DFT results

Experimentally, SnO2 (P42/mnm) has a volume of 11.92 Å³/atom (diffraction). r2SCAN meta-GGA predicts that SnO2 (space group I-42d) has a volume of 22.4 Å^3/atom. As measured, Pt2Si (I4/mmm) at ambient pressure has a volume of 15.49 Å³/atom (diffraction). DFT (PBEsol) predicts that tetragonal Pt2Si (4 GPa) has a volume of 15.0 Å^3/atom. DFT (PBEsol) predicts that YScIn2N4 (space group I-4m2) has a heat of formation of -0.88 eV atom⁻¹. PET-OMAD-S (machine-learned potential) gives ordered Ga0.5Al0.5P (space group P-4m2) a volume of 20.3 Å^3/atom. DFT (PBEsol) gives hcp Ag (space group P6_3/mmc) (starting from hexagonal close packing) (remark: doubtful) a Fermi-surface average of vF of 12.42 10⁵ m/s and an energy relative to the face-centred cubic (fcc) structure of 4.30 meV per atom. PET-OMAD-S (machine-learned potential) gives RbO2 (space group I4/mmm) a compression modulus of 28 GPa. r2SCAN meta-GGA gives TiNb2Ru3 (space group P4/mmm) a density of electronic states g(E) within roughly 0.2 eV on either side of the Fermi level of 0.932 states/eV per atom. vdW-DF-C09 gives ScPt2Ga (space group Fm-3m) a density of electronic states g(E) within roughly 0.2 eV on either side of the Fermi level of 0.441 states/eV per atom and a Fermi-surface average of vF of 7.140 10⁵ m/s.